Computed values

* NiSi (Fm-3m, #225): DFT (PBE) formation enthalpy 0.02 eV atom⁻¹; vs observed: NiSi (Pnma): formation enthalpy -86.3 kJ/mol, or -0.447 eV/atom
* ZrTaCu2 (P4mm, #99), at a pressure of 6 GPa: DFT (PBEsol) change in cell volume -3.342 %
* La5YO9 (P3m1, #156), ε_biax = +2.4% in the (0001) plane, all other strains zero: PW91 calculated Eg (direct) 3.794 eV
* IrCuAl2 (P63mc, #186), uniaxial strain ε = +2.4% along [1-100]: SevenNet-0 (machine-learned potential) atomic volume 14.7 Å³/atom